crystal; symmetry; method; remark; computed Eg [eV]; expt.
monoclinic Sr2RhTaO6; P21/c; HSE; -; 3.12; -
AgCrP2S6; P2/c; HSE; -; 2.25; optical gap = 1.32 eV (300 K, absorption onset from transmission and reflection)
PbLa7GaAl7O24; P1; r2SCANh; -; 1.51; -
monoclinic Mg15Ga4O21; Cm; HSE; -; 4.94; -
orthorhombic CuAl3PN5; C2221; DD-RSH-CAM with spin-orbit coupling; -; 3.87; -
monoclinic Cs2MnAs2O6; P21; r2SCAN+U; -; 3.35; -
triclinic Rb4TiO4; P-1; r2SCANh; -; 4.20; -
monoclinic AgAuSc2O4; P2/m; r2SCAN+rVV10; -; 2.27; -
YMn2NbO6; R3; HSE; -; 3.62; -
orthorhombic ordered Sr0.5Ca0.5YCoRuSi2; P2221; r²SCAN; -; 0.00; -
tetragonal CaBiO2Cl; I4mm; HSE; -; 3.37; -
trigonal GaPHCl; P-3m1; HSE06+D3; -; 2.83; -
monoclinic SmRhO3; P21/m; HSE; 4f levels left out; 2.56; -
tetragonal Hf2ZnSnSb2; P-4m2; r²SCAN; -; 0.00; -
triclinic TlBi4V5W4O32; P1; HSE; -; 2.11; -
trigonal LiBa2GaO4; P3221; HSE; -; 5.04; -
Fe12SiO(OH)26; Cm; r2SCAN+U+rVV10; -; 1.06; -
orthorhombic Hf3NiPt2Sn3; Imm2; HSE; -; 0.79; -
rhombohedral Bi2S3; R-3m; r2SCANh; -; 1.67; Bi2S3 (Pnma): band gap = 1.3 eV (298 K)
cubic ordered Mg0.5Zn0.5Mo2O4; F-43m; r2SCAN+U; -; 2.71; -
triclinic PdIn7V7O28(SO4); P1; GGA-PBEsol; -; 1.22; -
monoclinic BeAl2Si34C36; Cm; DD-r2SCANH; -; 2.87; -
tetragonal Cs2CuSbSe4; I-4; HSE; -; 1.51; -
trigonal Ca2Fe2O5; P-3m1; HSE; -; 3.06; -